Calculated properties

NiAs₂O₆ (space group No. 162) was studied in HSE06 hybrid DFT, where its calculated Eg^dir equals 5.00 eV and its calculated band gap with SOC equals 4.61 eV. FeWSi (space group No. 216) was studied in the study of doping limits (r2SCAN, against HSE06's band edges), where its p-type doping limit relative to the valence band maximum equals 0.24 eV and its n-type Fermi-level limit below EC equals -0.57 eV. Within r2SCAN meta-GGA, PdSm₂BaO₅ (space group No. 127) is found to have a volumetric mass density of 7.92 g/cm^3 and a decomposition energy (negative if stable) of -33 meV per atom. Within r2SCAN+rVV10, Ga₂Te₃ (space group No. 203) is found to have an atomic volume of 34.7 Å³ per atom. BiCa₄Sr₁₂As₃Te₁₀ (space group No. 160) was studied in r2SCAN+rVV10, where its atomic volume equals 35.4 Å³ per atom. PbAu7TcSb7F48 (space group P1) was studied in r2SCAN+rVV10, where its bulk modulus equals 24 GPa. Within r2SCAN meta-GGA, ZnCo₃B (space group No. 221) is found to have an atomic volume of 11.0 Å³ per atom. LaCu3V4O12 (space group Im-3) was studied in r2SCAN meta-GGA, where its largest atomic magnetic moment equals 0.87 μB, its Js equals 0.12 T and its Fermi-level spin polarization magnitude equals 100 %. Li3Ge (space group Fm-3m) was studied in r2SCAN meta-GGA, where its enthalpy of formation equals -0.35 eV atom⁻¹. Within r2SCAN meta-GGA, the (110) surface of Ag5Hg2In5(SO4)12 (space group P2/m) is found to have an E_surf of 1.33 J m-2. Zn4PSeSCl (space group Pc) was studied in HSE06 hybrid DFT, where its calculated band-gap energy equals 2.78 eV. CuHTe (space group No. 198) was studied in r2SCAN+rVV10, where its enthalpy of formation equals 0.11 eV atom⁻¹. The (230) surface of InAl3P4 (space group Pmc21) was studied in r2SCAN meta-GGA, where its E_surf equals 0.90 J m-2. Hf₂AlTlO₇ (space group No. 63) was studied in r2SCAN+rVV10, where its magnetic moment equals 0.00 Bohr magnetons per atom. Within G₀W₀@r2SCAN, Th₄Ba₂LiRbCO₃F₁₂ (space group No. 67) is found to have a calculated electronic energy gap Eg in the G0W0 approximation of 4.64 eV. Within r2SCAN+rVV10, VSb₂I₂ (space group No. 166) is found to have a largest atomic magnetic moment of 2.64 μB, a Js of 0.00 T and an energy advantage of parallel spin alignment over the best alternative arrangement of -6 meV per magnetic atom. AlRe₂Nb (space group No. 225) was studied in r2SCAN meta-GGA, where its magnetic moment equals 0.00 Bohr magnetons per atom. Within r2SCAN+rVV10, CaSc2Se4 (space group P2/m) is found to have a modulus of elasticity in shear of 35 GPa and an elastic modulus (E) of 86 GPa. Within r2SCAN meta-GGA, TbNdCs₂Te₄ (space group No. 10) (remark: 4f moments left out) is found to have a magnetic moment of 0.00 Bohr magnetons per atom. Within HSE06 hybrid DFT, rhombohedral Tm₂C₃N₆ is found to have a volumetric mass density of 4.45 g/cm^3 and a decomposition energy (negative if stable) of -149 meV per atom. Within r2SCANh, MoTeO₆ (space group No. 14) is found to have a calculated Eg^dir of 3.00 eV, a volumetric mass density of 5.54 g/cm^3 and a decomposition energy (negative if stable) of 16 meV per atom. Within r2SCAN meta-GGA, Pa4N5Te3 (space group I4/mmm) is found to have an atomic volume of 20.2 Å³ per atom. The (101̄7) surface plane of AuCa₂O₂Cl (space group No. 166) was studied in r2SCAN meta-GGA, where its E_surf equals 0.68 J m-2. Within r2SCAN meta-GGA, the (101̄7) surface plane of Ti₂CO (space group No. 166) is found to have an E_surf of 1.81 J m-2. Ti₈Rb₃O₈N₄ (space group No. 11) was studied in r2SCAN meta-GGA, where its atomic volume equals 12.2 Å³ per atom. InMgF₅ (space group No. 2) was studied in r2SCAN meta-GGA, where its enthalpy of formation equals -3.18 eV atom⁻¹. Within HSE06 hybrid DFT, Ag₂GeF₆ (space group No. 150) is found to have an enthalpy of formation of -1.99 eV atom⁻¹. Within r2SCAN meta-GGA, Mo₆LiNa₃Se₈ (space group No. 1) is found to have a bulk modulus of 48 GPa. Within r2SCAN meta-GGA, the (0001) surface of Fe4CoGa2 (space group R-3m) is found to have a work function Φ of 4.42 eV. Within r2SCAN+U, CrVO4-type VFeO₄ is found to have an enthalpy of formation of -2.07 eV atom⁻¹. As measured, VFeO4 (P-1) has a formation enthalpy of -277.72 kcal/mol (298 K). Within r2SCAN meta-GGA, the (110) surface of CuGe2N3 (space group Cmc21) is found to have an E_surf of 1.33 J m-2. Ta₂MgO₆ (space group No. 150) was studied in HSE06 hybrid DFT, where its calculated Eg^dir equals 5.17 eV and its calculated band gap with SOC equals 5.12 eV. In experiments on Ta2MgO6 (P42/mnm), the band gap is 4.28 eV (absorption edge in optical transmission).